Simulation summary

When MgSc2Zn [Fm-3m, no. 225] is calculated with r2SCAN, the DOS near EF (about ±0.2 eV) is 0.911 states/eV per atom, the Fermi-surface average of vF is 2.765 10⁵ m/s, the Drude ħω_p (rms average over x, y and z) is 2.999 eV and the mean ρ0 × λ over crystal directions is 16.74 10⁻¹⁶ Ω m². We ran rVV10 on SnBrI3 [P2_1, no. 4] (at p = 1 GPa) and found that its maximum distance from Br to its first-shell neighbors is 2.524 angstrom and its relative volume change is -7.946 %. Measurements on unstrained In2Ge2O7 (C2/m) find a band gap of 4.43 eV. We ran B3LYP+SOC on In2Ge2O7 [C2/m, no. 12] (cell parameters taken from Y2Ge2O7) and found that its calculated lowest direct band-gap energy E_dir is 3.306 eV. Experiment gives unstrained FePt (P4/mmm) a net moment of 1.7 μB/atom. We ran HSE12s on L10 FePt ([100] axis strained uniaxially by +1%) and found that its magnetic moment per atom is 1.90 Bohr magnetons per atom. When Rb6OTe2 [P-3m1, no. 164] is calculated with vdW-DF3-opt2, the volume is 36.1 Å³ per atom. When LaY2Sn [P4/mmm, no. 123] is calculated with r2SCAN, the heat of formation is -0.36 eV atom⁻¹. When MnSc2S2Se2 [P1] is calculated with r²SCAN+rVV10, the heat of formation is -1.57 eV atom⁻¹. When La2PdCu [Amm2, no. 38] is calculated with WC, the DOS near EF (about ±0.2 eV) is 1.015 states/eV per atom and the Fermi-surface average of vF is 3.246 10⁵ m/s. We ran r2SCAN on Ru2Al3 [I4/mmm, no. 139] ([100] axis strained uniaxially by -2%) and found that its DOS near EF (about ±0.2 eV) is 0.253 states/eV per atom, its strain energy Es is 4.846 meV/atom and its applied uniaxial stress (σ > 0 for tension) is -5.837 GPa. We ran HSE06 on TaWSe2Te2 [P3m1] (remark: doubtful: it includes the strain energy of another functional's geometry) and found that its heat of formation is -0.49 eV atom⁻¹. When SiC [Imm2] (-1.5% biaxial strain in the (001) plane) is calculated with LDA, the strain energy Es is 8.207 meV/atom and the mean in-plane stress σ∥ (positive = tensile) is -7.987 GPa. We ran r2SCAN on ZrMo2N3 [R32, no. 155] and found that its DOS near EF (about ±0.4 eV) is 0.468 states/eV per atom. We ran PBEsol on Ba2SrY4O9 [R3, no. 146] and found that its volume is 16.4 Å³ per atom. We ran LDA on HfGe2Si3N8 [R-3m] and found that its electron effective mass is 0.29 mₑ. We ran MS2 on MgPt6Ga [P4/mmm, no. 123] and found that its DOS near EF (about ±0.2 eV) is 0.629 states/eV per atom. We ran r2SCAN on Na3InI2Cl4 [P-1, no. 2] (biaxially strained by +2% in the (001) plane) (remark: without LO-TO splitting) and found that its highest phonon wavenumber at q = 0 (without LO–TO splitting) is 220 1/cm.